First-principles data

ordered ZnS0.8Te0.2 (space group Cm, no. 8), Se on the S site (SeS) (site 2 of 4), 1 in 12
functional: HSE06@PBE
theoretical widest gap near the Fermi level: 1.071 eV
theoretical gap between filled and empty levels: 1.071 eV

LaYO3 (space group P3m1), under -1.2% of biaxial strain in the (0001) plane
functional: AM05
theoretical widest gap near the Fermi level: 4.041 eV
theoretical gap between filled and empty levels: 4.041 eV

InSbSe3, neutral Se monovacancy (VSe) (next to 3 Sb) in a sheet, 35-atom cell
functional: HSE06 hybrid DFT
theoretical widest gap near the Fermi level: 0.941 eV
theoretical gap between filled and empty levels: 0.941 eV

ringwoodite (Mg2SiO4)
functional: DFT (PBEsol)
theoretical widest gap near the Fermi level: 4.929 eV
theoretical gap between filled and empty levels: 4.929 eV
experiment: Mg2SiO4 (forsterite, Pnma): optical gap = 7.5 eV (single crystal, onset of absorption, possibly excitonic, band gap may be higher, optical transmission)

half-Heusler ScNiSb (space group F-43m, no. 216), neutral Sb antisite on the Sc site (SbSc), 48-atom cell
functional: HSE06 hybrid DFT
theoretical widest gap near the Fermi level: 0.492 eV
theoretical gap between filled and empty levels: 0.492 eV
experiment: undoped ScNiSb (F-43m): band gap = 0.38 eV (Arrhenius fit of resistivity)

AlN (space group F-43m), Fe substituting for Al, 1 in 27
functional: LDA+U
theoretical widest gap near the Fermi level: 1.880 eV
theoretical gap between filled and empty levels: 1.880 eV
experiment: undoped AlN (zincblende, F-43m): band gap = 5.34 eV

Ba2Ta2O7 (space group Imma, no. 74), neutral Ba monovacancy (VBa) (4-fold site), 44-atom cell
functional: TPSS
theoretical widest gap near the Fermi level: 3.073 eV
theoretical gap between filled and empty levels: 0.000 eV

Cd3S2Se (space group Imm2, no. 44), neutral Cd monovacancy (VCd) (next to 2 S and 2 Se), 30-atom cell
functional: WC
theoretical widest gap near the Fermi level: 0.804 eV
theoretical gap between filled and empty levels: 0.804 eV

Sc4Y3N7 (space group C2/m)
functional: HSE06 hybrid DFT
theoretical widest gap near the Fermi level: 1.009 eV
theoretical gap between filled and empty levels: 1.009 eV

SiP2 (space group Pbam, no. 55), neutral Si self-interstitial (Si(i)), 48-atom cell
functional: PBE+D3
theoretical widest gap near the Fermi level: 0.622 eV
theoretical gap between filled and empty levels: 0.000 eV
experiment: undoped SiP2 (Pbam): optical gap = 1.89 eV (300 K, optical absorption)

ordered CdS0.25Se0.25Te0.5 (space group P3m1, no. 156), neutral Te monovacancy (VTe) (site 1 of 2), 32-atom cell
functional: DFT (PBE)
theoretical widest gap near the Fermi level: 0.472 eV
theoretical gap between filled and empty levels: 0.472 eV

In6P5As (space group C222), neutral In vacancy (next to 4 P), 24-atom cell
functional: r2SCAN meta-GGA
remark: doubtful: the moment doesn't fit the electron count, so bands are partly filled on this k-mesh
theoretical widest gap near the Fermi level: 0.514 eV
theoretical gap between filled and empty levels: 0.000 eV

alpha-quartz GeO2 (space group P3121, no. 152), N on the O site (NO), 1 in 18
functional: PBE0@PBE
remark: doubtful
theoretical widest gap near the Fermi level: 3.903 eV
experiment: undoped GeO2 (hexagonal, quartz type, P3121): band gap = 6.6 eV

ordered ZnSe0.5Te0.5 (space group R3m, no. 160), Sb on the Zn site (SbZn) (next to 1 Se and 3 Te), 1 in 14
functional: RPBE+U
theoretical widest gap near the Fermi level: 0.801 eV
theoretical gap between filled and empty levels: 0.000 eV
experiment: undoped ZnSe0.5Te0.5 (alloy, F-43m): band gap = 2.12 eV

ScGaO3 (space group Cm)
functional: r2SCAN meta-GGA
theoretical widest gap near the Fermi level: 3.477 eV
theoretical gap between filled and empty levels: 3.477 eV

ordered CdSe0.5Te0.5 (space group P-4m2, no. 115), neutral Se self-interstitial (Se(i)), under +2% of biaxial strain in the (001) plane, 32-atom cell
functional: DFT (PBEsol)
theoretical widest gap near the Fermi level: 0.570 eV
theoretical gap between filled and empty levels: 0.570 eV

PbSi5C6 (space group P3m1, no. 156), B on the Si site (BSi) (site 3 of 5), 1 in 15
functional: B3LYP
remark: doubtful: the moment doesn't fit the electron count, so bands are partly filled on this k-mesh
theoretical widest gap near the Fermi level: 0.746 eV
theoretical gap between filled and empty levels: 0.000 eV
net spin moment of the cell: 0.556 μB
largest spin moment on one atom: 0.106 μB

MgZnO2 (space group Pmn21)
functional: HSE06+D3(BJ)
theoretical widest gap near the Fermi level: 3.491 eV
theoretical gap between filled and empty levels: 3.491 eV
experiment: Mg0.5Zn0.5O (alloy): band gap = 4.5 eV (film)

trigonal Mg3Sb2
functional: r2SCAN+D3(BJ)
theoretical widest gap near the Fermi level: 0.572 eV
theoretical gap between filled and empty levels: 0.572 eV
experiment: band gap = 0.82 eV (hexagonal)

PdZnP4 (space group Pc, no. 7), Au on the Pd site (AuPd), 1 in 4
functional: DFT (PBEsol)
theoretical widest gap near the Fermi level: 0.546 eV
theoretical gap between filled and empty levels: 0.000 eV

ordered In0.375Ga0.25Al0.375N (space group P3m1, no. 156), neutral Ga antisite on the In site (GaIn) (site 1 of 3), 48-atom cell
functional: DFT (PBE)
theoretical widest gap near the Fermi level: 0.469 eV
theoretical gap between filled and empty levels: 0.469 eV

Mg2CdZnO4 (space group Cm), Ga substituting for Cd (site 2 of 2), 1 in 4
functional: r2SCAN meta-GGA
theoretical widest gap near the Fermi level: 1.733 eV
theoretical gap between filled and empty levels: 0.000 eV

wurtzite CdTe, As on the Te site (AsTe), 1 in 18
functional: DFT (PBE)
theoretical widest gap near the Fermi level: 0.570 eV
theoretical gap between filled and empty levels: 0.000 eV
experiment: CdTe (P63mc): band gap = 1.47 eV (film, UV-Vis absorption)

monoclinic HfO2
functional: HSE06@PBE
theoretical widest gap near the Fermi level: 5.812 eV
theoretical gap between filled and empty levels: 5.812 eV
experiment: band gap = 5.7 eV (monoclinic)